Within DFT (LDA), BaO2Sn (P4mm) (-2.25% biaxial (001) strain at constant perpendicular cell length) (remark: doubtful: it relaxed to a cell whose proportions differ from the given one's by over 8%) is found to have a strain energy Es of 12.59 meV/atom and an average in-plane stress (tensile positive) of -5.485 GPa.
Within DFT (r2SCAN), WP (P-6m2) is found to have a near-Fermi-level density of states (DOS, window half-width ≈ 0.2 eV) of 0.367 states/eV per atom and an average band velocity magnitude at EF of 6.937 10⁵ m/s.
Within DFT (PBE), HZO (Cmmm) (biaxial ε∥ = -1%, (001) plane) is found to have a theoretical minimum direct energy gap of 3.775 eV.
Within r²SCAN+rVV10, N2S2SiV2 (P-6m2) (biaxial ε∥ = -0.8%, (0001) plane) is found to have a V/N of 11.3 Å3/atom.
Within DFT (PBEsol), CdHgTe2 (P3m1) (P = 4 GPa) is found to have a V/N of 31.8 Å3/atom.
CdZnW2O8 (P2) (-0.8% biaxial strain in the (100) plane) was studied in DFT (PBEsol), where its a-axis lattice constant equals 4.866 Å, its b lattice parameter equals 5.780 Å, its cell length c equals 4.946 Å, its density equals 8.040 g/cm^3, its ⟨dNN⟩ equals 1.882 Å and its shortest Cd nearest-neighbour distance equals 2.176 Å.
KLaTiO4 (I4mm) was studied in DFT (PBEsol), where its V/N equals 13.4 Å3/atom. As measured, KLaTiO4 (P4/nmm) has a volume of 14.20 Å³/atom (298 K, diffraction).
Within DFT (PBE), Cd3MgO4 (P3m1) is found to have a density of 5.613 g/cm^3, a ⟨dNN⟩ of 2.130 Å, an a-axis lattice constant of 3.549 Å, a cell length c of 11.54 Å and an average distance from the Cd site to its 4 nearest neighbors of 2.205 Å.
C2SiTa (P3m1) (biaxial ε∥ = -2.4%, (0001) plane) was studied in DFT (PBEsol), where its a-axis lattice constant equals 3.117 Å, its cell length c equals 16.70 Å, its density equals 8.265 g/cm^3, its ⟨dNN⟩ equals 1.941 Å, its shortest C nearest-neighbour distance equals 1.876 Å and its largest C–ligand distance in the first coordination shell equals 2.146 Å.
Within GFN1-xTB (tight binding), AlGa2P3 (I-4m2) (biaxial ε∥ = -1.6%, (001) plane) (remark: without LO-TO splitting) is found to have a highest-frequency Γ mode without LO–TO splitting of 397 cm⁻¹.
rhodium ditelluride (P-3m1) (keeping the CoTe2 lattice) was studied in r²SCAN+rVV10, where its near-Fermi-level density of states (DOS, window half-width ≈ 0.2 eV) equals 0.468 states/eV per atom and its average band velocity magnitude at EF equals 7.299 10⁵ m/s.
Within optB86b-vdW, V2SSe3 (P3m1) (-1% biaxial strain in the (0001) plane) is found to have a near-Fermi-level density of states (DOS, window half-width ≈ 0.2 eV) of 0.502 states/eV per atom, a spin polarisation of the electronic states near the Fermi level of -17.64 % and a largest on-site spin moment of 0.767 Bohr magnetons.
AlN2Sc (P4/mmm) was studied in DFT (PBE), where its a-axis lattice constant equals 3.063 Å, its cell length c equals 4.352 Å, its density equals 4.066 g/cm^3 and its ⟨dNN⟩ equals 2.166 Å.
C3Si2Ti (P3m1) was studied in WC, where its theoretical minimum direct energy gap equals 1.160 eV.
BaTiO3 (Amm2) (+2% biaxial strain in the (010) plane) was studied in DFT (LDA), where its average ε∞ equals 5.831 and its static refractive index n(0) averaged over directions equals 2.415. As measured, unstrained BaTiO3 (P4mm) has an electronic permittivity of 5.76 (approximate, square of visible refractive index 2.4). As measured, unstrained BaTiO3 (orthorhombic, Amm2) has a refractive index of 2.395 (at 589 nm, least principal value).
Within DFT (PBE), α-calcium fluoride (biaxial ε∥ = +2%, (001) plane) (remark: without LO-TO splitting) is found to have a highest-frequency Γ mode without LO–TO splitting of 311 cm⁻¹. Experiment gives unstrained CaF2 (fluorite, Fm-3m) a highest zone-centre phonon of 323 cm⁻¹ (single crystal, 300 K, Raman spectroscopy).
B4N3P (Cm) (biaxial ε∥ = -1.5%, (001) plane) was studied in optB88-vdW, where its hole eff. mass (directional harmonic avg.) equals 0.345 m_e.
NbP2Ta (Imm2) (biaxial ε∥ = +1%, (001) plane) was studied in DFT (PBEsol), where its a-axis lattice constant equals 3.340 Å, its b lattice parameter equals 3.354 Å, its cell length c equals 11.19 Å, its density equals 8.899 g/cm^3, its ⟨dNN⟩ equals 2.519 Å and its shortest P nearest-neighbour distance equals 2.518 Å.
MgZnF4 (Cmmm) was studied in PET-MAD-S 1.6 (machine-learned potential), where its V/N equals 11.2 Å3/atom.
Within AM05, a two-dimensional (2D) nanosheet of ReS4V (+2% in-plane biaxial strain) is found to have an ionization potential of 5.64 eV.
Fe4Ni3Pt (C2/m) (+2% biaxial (001) strain at constant perpendicular cell length) was studied in DFT (PBEsol), where its near-Fermi-level density of states (DOS, window half-width ≈ 0.2 eV) equals 0.635 states/eV per atom, its spin polarisation of the electronic states near the Fermi level equals -47.81 %, its largest on-site spin moment equals 2.677 Bohr magnetons, its strain energy Es equals 14.42 meV/atom and its average in-plane stress (tensile positive) equals 9.681 GPa.
Within DFT (PBEsol), InS4Sb (Cmmm) (keeping the InSbSe4 lattice) (remark: doubtful) is found to have a near-Fermi-level density of states (DOS, window half-width ≈ 0.2 eV) of 0.550 states/eV per atom.
GaInO3 (R3c) was studied in MACE-MPA-0 (machine-learned potential), where its GH equals 71.66 GPa, its isotropic Young's modulus in the Voigt–Reuss–Hill (VRH) scheme equals 187.4 GPa, its elastic stiffness c11 equals 295.1 GPa, its elastic stiffness c12 equals 143.6 GPa, its elastic stiffness c13 equals 95.29 GPa and its elastic stiffness c33 equals 229.1 GPa.
Al3Mg (Cmmm) (biaxial ε∥ = -3%, (001) plane) was studied in DFT (PBEsol), where its largest Mg–ligand distance in the first coordination shell equals 3.029 Å and its εzz (z normal to the (001) plane) equals 2.509 %.